First-principles data

| compound | space group | system | measured | method | remark | highest optical phonon frequency at Γ [cm-1] |
|---|---|---|---|---|---|---|
| Au₇Ni | I4/mmm | - | - | DFT-HSE06 | without LO-TO splitting | 161 |
| AlPSiS | P3m1 | - | - | rev-vdW-DF2 | without LO-TO splitting | 518 |
| Y4Sn5Ge | C2/m | - | - | PET-MAD-S 1.6 (machine-learned potential) | without LO-TO splitting | 191 |
| AgCuZnGeTe₄ | I-4 | - | - | SevenNet-0 (machine-learned potential) | without LO-TO splitting | 183 |
| Cd₃Zn₃S₂Te₄ | P3m1 | - | - | PET-OMat-S (machine-learned potential) | without LO-TO splitting | 291 |
| ordered Mg₀.₅Hg₀.₅S | Cm | - | - | PET-OMat-S (machine-learned potential) | without LO-TO splitting | 335 |
| Ni2Mn | P-3m1 | - | - | DFT-PBEsol | not the ground state; without LO-TO splitting | 274 |
| V₃GeSi₅ | I4mm | - | - | SevenNet-l3i5 (machine-learned potential) | without LO-TO splitting | 386 |
| W2MoSi2 | P4/mbm | - | - | DFT-PBEsol | without LO-TO splitting | 491 |
| Na2SnSeTe | P21/m | - | - | PET-OMat-S (machine-learned potential) | without LO-TO splitting | 207 |
| ordered CuGa₀.₅Al₀.₅TeSe | C2 | - | - | MACE-MPA-0+D3(BJ) (machine-learned potential) | without LO-TO splitting | 321 |
| HfPt₇ | I4/mmm | - | - | MACE-MPA-0 (machine-learned potential) | without LO-TO splitting | 164 |
| SrPtSb2O6 | R3 | - | - | PET-OMat-S (machine-learned potential) | doubtful: it relaxed to a cell whose proportions differ from the given one's by over 8%; without LO-TO splitting | 689 |
| TaSiC₂ | R3m | - | - | r2SCAN+rVV10 | without LO-TO splitting | 824 |
| ordered In₀.₆Ga₀.₄As₀.₄Sb₀.₆ | R3m | - | - | SevenNet-l3i5 (machine-learned potential) | without LO-TO splitting | 194 |
| Mn₂Co₄AlSn | R-3m | - | - | DFT-PBEsol | without LO-TO splitting | 354 |
| gamma-ZrH | - | under biaxial strain of -0.8% in the (001) plane | - | DFT-PBEsol | without LO-TO splitting | 1362 |
| zinc-blende GaSb | F-43m | under biaxial strain of -1.6% in the (001) plane | GaSb (F-43m): highest zone-centre phonon 226 cm⁻¹ (by Raman scattering, on a bulk sample) | DFT-PBEsol | doubtful: differences from other cells or methods may come from unequal k-meshes, smearings or other settings; without LO-TO splitting | 226 |
| MnTiF₆ | Fm-3m | - | - | WC | without LO-TO splitting | 622 |
| Hf₄GaSe₈ | F-43m | - | - | SevenNet-0 (machine-learned potential) | without LO-TO splitting | 197 |
| Co5Ni7 | Cmmm | - | - | DFT-PBEsol | without LO-TO splitting | 293 |
| C₁₀H₆B₂F₄N₄ | C2/m | - | - | r2SCAN+D3(BJ) | without LO-TO splitting | 3468 |
| Na₃PuO₄ | Fmmm | under biaxial strain of +1.2% in the (001) plane | - | PET-OMat-S (machine-learned potential) | without LO-TO splitting | 592 |
| C2H6Br5SeTa | Cmc21 | at 1 GPa | - | PET-OMat-S+D3(BJ) (machine-learned potential) | without LO-TO splitting | 3116 |